orthorhombic NaTaO3 (Pnma), -1% uniaxial strain along [001]; HSE06@PBE; calculated E$_{g}$^dir: 4.422 eV [observed: unstrained NaTaO3 (orthorhombic perovskite, Pnma): band gap 4.0 eV]
TaSbO$_{5}$ (P2/m, no. 10), biaxially strained by +1.6% in the (001) plane; AM05; calculated electronic band gap: 0.3 eV
ordered SnS$_{1.25}$Se$_{0.75}$ (R3m, no. 160), -2.25% strain along the [1$\bar{1}$00] axis, no transverse cell relaxation; r2SCAN; average distance from each atom to its closest neighbor: 2.599 Å; d$_{min}$(Sn–first shell): 2.557 Å; maximum first-shell bond length around tin: 2.704 Å
cubic SrTiO3 (Pm-3m), -2% biaxial strain in the (111) plane; LDA; calculated E$_{g}$^dir: 2.074 eV [observed: unstrained SrTiO3 (perovskite, Pm-3m): smallest direct gap 3.75 eV (ellipsometry)]